Computed values

Calculations on BaNiSn3 (I4mm) (+2% biaxial strain in the (001) plane, other dimensions held) with PET-OMAD-S (machine-learned potential) yield a lowest zone-center optical phonon frequency (negative if imaginary) of 69.73 cm^-1. With DFT-HSE06, we obtain for VTi3C4 (I4/mmm) a near-Fermi-level density of states (DOS, window half-width ≈ 0.2 eV) of 0.223 states/eV per atom, a Hill shear modulus of 224.9 GPa, a VRH-averaged elastic modulus E of 537.7 GPa, a c11 of 605.4 GPa, a c12 of 138.7 GPa and a c13 of 138.3 GPa. Calculations on AgCaAsO4 (No. 63) with DFT-PBEsol yield a ΔHf of -1.7 eV atom⁻¹. Calculations on Re2SrBa2O8 (No. 166) with DFT-PBEsol (remark: not the ground state; doubtful: two programs disagree under PBEsol) yield a maximum spin magnetic moment on a single atom of 0.831 μ_B. Calculations on PbGe3O8 (No. 65) with DFT-r2SCAN yield a polycrystalline transverse sound velocity of 3.821 km/s and a Debye temperature from elastic wave velocities of 580.6 K. Calculations on BaCa2F6 (Immm) with DFT-r2SCAN yield a static dielectric constant of 8. Calculations on GaCdSbTe (No. 160) (biaxially strained by +2.25% in the (0001) plane, cell otherwise fixed) with DFT-r2SCAN (remark: without LO-TO splitting) yield a highest-frequency Γ mode without LO–TO splitting of 189 cm^-1. With HSEsol, we obtain for In3Al2NP4 (Imm2) a calculated Eg of 0.8 eV. Calculations on SnPbY2O6 (No. 148) with DFT-PBEsol (remark: doubtful) yield a hole eff. mass (directional harmonic avg.) of 7.597 mₑ. With DFT-r2SCAN, we obtain for HgCdSTe (No. 160) an average volume per atom of 30 Å3/atom. Calculations on PdHfGeSi (No. 31) with PET-MAD-S 1.6 (machine-learned potential) yield an average volume per atom of 17 Å3/atom. With DFT-r2SCAN, we obtain for BeHg2STe2 (P63mc) a volumetric mass density of 6.943 g/cm3, a mean nearest-neighbour (NN) spacing of 2.477 Å, a unit-cell parameter a of 4.250 Å, a c of 21.33 Å and a ⟨dNN⟩ (Hg site, 4-fold coordination) of 2.724 Å. Calculations on SnGe5 (No. 44) (biaxially strained by +1.5% in the (010) plane) with GFN1-xTB (tight binding) yield a lowest zone-center optical phonon frequency (negative if imaginary) of 53.91 cm^-1. With DD-RSH-CAM, we obtain for NaAgS (Cmme) a calculated Eg^dir of 4.378 eV. Calculations on ZrHfLa2N2O4 (No. 5) with SevenNet-0 (machine-learned potential) yield a ΔHf of -2.8 eV atom⁻¹. With DFT-PBEsol, we obtain for Pb2CaSrTeSe2S (No. 6) a conduction-band effective mass of 0.21 mₑ. Calculations on Ru2Ni (No. 164) with DFT-PBEsol yield a Debye temperature from elastic wave velocities of 508.5 K. With r2SCAN+D3(BJ), we obtain for RhNb (No. 65) an average volume per atom of 15 Å3/atom. Experiment gives RhNb (P4/mmm) a volume of 15.38 Å³/atom (diffraction). With DFT-HSE06, we obtain for AlInAg2S2Se2 (No. 1) a volumetric mass density of 4.869 g/cm3, a mean nearest-neighbour (NN) spacing of 2.401 Å, a unit-cell parameter a of 5.960 Å, a b of 5.961 Å, a c of 6.929 Å and a ⟨dNN⟩ (Ag site, 4-fold coordination) of 2.630 Å. With DFT-r2SCAN, we obtain for TeO2 (No. 43) (ε = +2% along [010], all other strain components zero) an energy difference ΔE with respect to the unstrained lattice of 2.510 meV/atom and a uniaxial tensile stress (negative in compression) of 2.848 GPa. Calculations on CuNbHf (No. 129) with HSE12 yield an average volume per atom of 17 Å3/atom. Calculations on WNbSi (No. 62) with DFT-HSE06 yield an average volume per atom of 15 Å3/atom. Calculations on AuRhCuZn (F-43m) with DFT-r2SCAN yield an electron-phonon coupling strength λ of 0.099 and a mean free path of electrons at 300 K of 43.23 nm. Calculations on CN (Pnnm) (-0.5% biaxial strain in the (010) plane) with DD-r2SCANH yield a calculated Eg^dir of 6.569 eV.